First-principles data

[SevenNet-0 (machine-learned potential)] Mo₂Cr₃ [I4/mmm, No. 139]: volume = 13.4 Å³ per atom
[MN15] RbNbO3 [R3m]: volume = 13.3 Å³ per atom; vs experimental value: RbNbO3 (P-1): volume = 17.27 Å³/atom (diffraction)